Simulation summary

[DFT (r2SCAN)] monoclinic BiAuO2 (space group P2_1/m): V/N = 18 Å3/atom
[r2SCAN+D4] rhombohedral Y4As3 (space group R-3m): formation energy = -1.5 eV atom⁻¹
[r2SCANh] monoclinic Ta2O5 (space group C2): computed smallest direct band-gap energy Eg,dir = 4.23 eV, computed band gap with SOC = 3.69 eV, crystallographic density Dx = 9.42 g/cc, signed distance to the hull of all other phases (positive above) = 423 meV atom⁻¹ [experiment: Ta2O5 (Amm2): band gap 4.0 eV (powder, diffuse reflectance); Ta2O5 (phase not stated): band gap 4.0 eV (n-type); Ta2O5 (rhombic): density 8.2 g/cm³]
[DFT (r2SCAN)] Zr4BN3 (space group Pm-3m), (100) surface: E_surf = 1.6 J/m2
[r2SCAN+rVV10] hexagonal CoTa3S6 (space group P6_322): formation energy = -1.2 eV atom⁻¹
[DD-r2SCANH] orthorhombic AlSiCN (space group Pmc2_1): minimum direct energy gap less the fundamental gap with the dielectric-dependent hybrid DD-r²SCANH = 0.50 eV
[DFT (r2SCAN)] tetragonal Y5GeS4(310) surface (space group I4/m): E_surf = 0.7 J/m2
[DFT (r2SCAN)] hexagonal Nb4GaGeC2 (space group P-6m2): shear elastic modulus = 99 GPa, E-modulus = 254 GPa
[DFT (r2SCAN)] Y3InN (space group Pm-3m), (100) surface: E_surf = 1.2 J/m2
[Boltzmann equation in the hybrid HSE06] monoclinic Cu2HgSiTe3S (space group Cm), temperature: 300: HSE06-BTE ⟨κl⟩ at 300 K = 0.95 W/m-K, lattice contribution to the thermal conductivity at 300 K, minimized over direction (Boltzmann equation, HSE06 hybrid functional) = 0.78 W/m-K, anisotropy factor κ_lat(max)/κ_lat(min) at T = 300 K from the BTE with the HSE06 hybrid functional = 1.41, mean relative phonon linewidth at 300 K (BTE, HSE06) = 4.87 %, wave-like tunneling fraction of κL at 300 K from the Boltzmann transport equation with HSE06 = 8.96 %
[r2SCAN+rVV10] rhombohedral TaSe (space group R-3m): crystallographic density Dx = 10.27 g/cc, signed distance to the hull of all other phases (positive above) = 62 meV atom⁻¹, E_coh per atom = 6.21 eV atom⁻¹, electronic density of states at the Fermi level N(EF) = 0.34 per eV per atom
[DFT (r2SCAN)] rhombohedral HoMg2Co9(11-20) surface (space group R-3m): E_surf = 1.9 J/m2
[r2SCAN+rVV10] orthorhombic WF6(010) surface: ionization energy = 11.1 eV
[DFT (r2SCAN)] tetragonal Mg2HfZr2(001) surface (space group I4/mmm): E_surf = 0.8 J/m2
[BSE on r2SCAN] rhombohedral Ba3V2O8 (space group R-3m), element: O, site: O1: BSE depth of the lowest-energy O K-edge XAS peak below the CBM = 2.9 eV, X-ray linear dichroism (XLD) at the oxygen K edge = 3.44 Mb
[r2SCAN with independent particles and HSE06's gap] orthorhombic Ca5Ga2As6 (space group Pbam), gap: HSE06, wavelength: 1100, thickness: 500: difference in optical absorption threshold between polarizations = 0.09 eV, linear absorption coefficient at a wavelength of 1100 nm = 0.23 per μm, maximum theoretical power conversion efficiency (PCE) of a solar absorber layer 500 nm thick = 14.7 %, electronic contribution to the relative permittivity at the independent-particle level = 10.21
[G₀W₀@r2SCAN] monoclinic RhAs2 (space group P2_1/c), start: r²SCAN, carriers: electrons: me* (G0W0, lightest direction) = 0.60 m_e, largest principal electron effective mass (G₀W₀) = 0.79 m_e, m*_DOS (electrons, G0W0) = 0.89 m_e, assured electron DOS mass mde from one-shot GW = 0.51 m_e, G₀W₀ conduction-band complexity factor = 1.5, assured electron complexity factor (G0W0) = 1.2
[DFT (r2SCAN)] hexagonal NaMgBO3 (space group P6_3/mmc): net magnetic moment μ = 0.0 μB per atom
[hybrid DFT (HSE06)] β-Y2Si2O7 (space group C2/m): computed smallest direct band-gap energy Eg,dir = 6.59 eV, computed band gap with SOC = 6.59 eV
[DFT (r2SCAN)] Co2B (space group I4/mcm), (332) surface: vacuum work function = 4.9 eV
[DFT (r2SCAN)] orthorhombic MgF2 (space group Pbcn): crystallographic density Dx = 3.22 g/cc, signed distance to the hull of all other phases (positive above) = 7 meV atom⁻¹, E_coh per atom = 4.98 eV atom⁻¹ [experiment: MgF2 (P42/mnm): cohesive energy 5.08 eV per atom; MgF2 (sellaite, rutile type, P42/mnm): density 3.177 g/cm³ (291 K, X-ray diffraction)]
[DFT (r2SCAN)] monoclinic LiBa3N (space group C2/m): crystallographic density Dx = 3.58 g/cc, signed distance to the hull of all other phases (positive above) = -26 meV atom⁻¹, E_coh per atom = 2.88 eV atom⁻¹, electronic density of states at the Fermi level N(EF) = 0.78 per eV per atom
[DFT (r2SCAN)] rhombohedral TiGeO3(0001) surface (space group R-3): E_surf = 0.0 J/m2
[DFT (r2SCAN)] orthorhombic Ti4CO (space group Imma): V/N = 13 Å3/atom